DFT results

DFT-PBEsol gives trigonal Hf$_2$N$_2$Se (P$\bar{3}$m1, No. 164) (on the lattice of Hf2N2S) a Debye temperature from elastic constants of 419.0 K.
rev-vdW-DF2 gives monoclinic GaAl$_2$N$_3$ (Cm, No. 8) (-1% biaxial strain in the (001) plane) a calculated minimum direct energy gap of 3.164 eV. Experiment gives GaAl2N3 (alloy, P63mc) a band gap of 4.87 eV (film, optical transmittance and reflectance).
SevenNet-0 (machine-learned potential) predicts that CsCl-type IrAl (remark: without LO-TO splitting) has a highest optical phonon frequency at Γ of 187 cm⁻¹.
DFT-PBEsol predicts that hexagonal TiNbAlC (P$\bar{6}$m2, No. 187) has a B$_0$ of 168 GPa. As measured, TiNbAlC (alloy, P63/mmc) has a bulk modulus of 183 GPa (synchrotron XRD in diamond anvil cell).
DFT-PBE gives cubic KSF (Fm$\bar{3}$m, No. 225) (+2% biaxial strain in the (001) plane) a theoretical density of 2.516 g/cc, an average nearest-neighbor distance of 1.993 Å, a d$_{min}$(Si–first shell) of 1.713 Å, a maximum first-shell bond length around silicon of 1.720 Å and a perpendicular strain ε$_⊥$ along the (001) normal of -1.651 %. In experiments on unstrained K2SiF6 (hieratite, Fm-3m), the density is 2.75 g/cm³.
DFT (LDA) predicts that a 2D slab of LaZrBr$_2$ (+2.4% biaxial strain in its plane) has a D(E) averaged from about 0.2 eV below to about 0.2 eV above E$_F$ of 1.243 states/eV per atom.
rVV10 predicts that trigonal Bi$_2$Se (P$\bar{3}$m1, No. 164) (+0.5% biaxial strain in the (0001) plane) has a D(E) averaged from about 0.4 eV below to about 0.4 eV above E$_F$ of 0.572 states/eV per atom, an energy relative to the unstrained structure of 0.392 meV per atom and an average in-plane stress (tensile positive) of 0.297 GPa.
vdW-DF-cx predicts that CdZnSnO4 (Pmma) has a lowest optical-branch frequency at the BZ center (negative for an imaginary mode) of -28.15 cm⁻¹.
MACE-MPA-0 (machine-learned potential) predicts that HfTa (P4/mmm) has a cell volume per atom of 20.2 Å^3/atom.
DFT-PBEsol gives monoclinic HfZr$_2$N$_3$ (C2/m, No. 12) (C2/m order) a theoretical density of 9.572 g/cc, an average nearest-neighbor distance of 2.245 Å, a lattice parameter along the a axis of 5.549 Å, a b of 9.616 Å, a unit-cell parameter c of 5.556 Å and a β (conventional cell) of 109.4 deg.
HSEsol gives YLaSi2O7 (C2) a calculated E$_g$ of 6.38 eV.
DFT-PBEsol predicts that monoclinic Nb$_3$WO$_8$ (P2/m, No. 10) (-3% uniaxial strain along [010]) has a cell volume per atom of 11.3 Å^3/atom.
PBEsol+D3 predicts that cubic disilver sulfide (Pn$\bar{3}$m, No. 224) has a calculated E$_g$ of 1.55 eV. Experiment gives Ag2S (α, P21/c) a band gap of 0.9 eV (bulk, approximate value).
DFT-PBEsol gives B2 LuHg a D(E) averaged from about 0.2 eV below to about 0.2 eV above E$_F$ of 0.717 states/eV per atom, a mean Fermi velocity ⟨v$_F$⟩ of 4.982 10⁵ m/s, an isotropically averaged Drude plasma energy of 5.123 eV and an orientation-averaged ρλ product of 11.97 10⁻¹⁶ Ω m².
DFT (LDA) predicts that trigonal Zr$_5$TiN$_6$ (P$\bar{3}$m1, No. 164) (remark: doubtful: it includes the strain energy of another functional's geometry) has a formation energy per atom of -2.12 eV/atom.
rev-vdW-DF2 predicts that orthorhombic W$_3$MoS$_8$ (Pmm2, No. 25) (+1.6% biaxial strain in the (010) plane) (remark: doubtful) has an average electron effective mass of 0.55 mₑ.
DFT-PBE gives tetragonal BiCuSeO (P4/nmm, No. 129) (+1.6% uniaxial strain along [100]) a unit-cell parameter c of 9.016 Å, a theoretical density of 8.576 g/cc, an average nearest-neighbor distance of 2.432 Å, a d$_{min}$(Se–first shell) of 2.519 Å and a maximum first-shell bond length around selenium of 2.534 Å. When unstrained BiCuSeO (P4/nmm) is measured, a = 3.921, c = 8.913 Å (298 K) and the density is 8.9 g/cm³ (298 K, theoretical density from cell).
DFT-PBEsol gives monoclinic FeNiP (Pm, No. 6) (-2% biaxial strain in the (010) plane) a largest local spin magnetic moment μ$_{spin}$ of 2.018 μ_B.
GFN1-xTB (tight binding) gives tetragonal Ga$_6$InAlN$_8$ (P$\bar{4}$2m, No. 111) (+0.5% biaxial strain in the (001) plane) an energy relative to the unstrained structure of 0.288 meV per atom and an average in-plane stress (tensile positive) of 0.683 GPa.
HSE06@PBE predicts that Cs6CdZnBr10 (I-42m) (+3% biaxial strain in the (001) plane) has a calculated minimum direct energy gap of 4.422 eV.
DFT-PBE predicts that a 2D slab of SnCdSe$_2$ (on the lattice of SnGeSe2) has a calculated E$_g$ of 0.00 eV.
DFT-PBE predicts that Y2Zr3Al3 (Amm2) (-1% biaxial strain in the (010) plane) has a D(E) averaged from about 0.2 eV below to about 0.2 eV above E$_F$ of 0.833 states/eV per atom, an energy relative to the unstrained structure of 0.663 meV per atom and an average in-plane stress (tensile positive) of -0.633 GPa.
LCBOP (force field) gives a 2D slab of carbon (+4.8% uniaxial strain in its plane, at right angles to a shortest lattice vector, other dimensions held) a lowest optical-branch frequency at the BZ center (negative for an imaginary mode) of 831.5 cm⁻¹.
DFT-PBEsol predicts that monoclinic Cu$_7$Zn (P2/m, No. 10) (-3% uniaxial strain along [100]) has a lattice parameter along the a axis of 4.257 Å, a b of 2.593 Å, a unit-cell parameter c of 8.490 Å, a theoretical density of 9.237 g/cc, an average nearest-neighbor distance of 2.489 Å and a d$_{min}$(Zn–first shell) of 2.492 Å.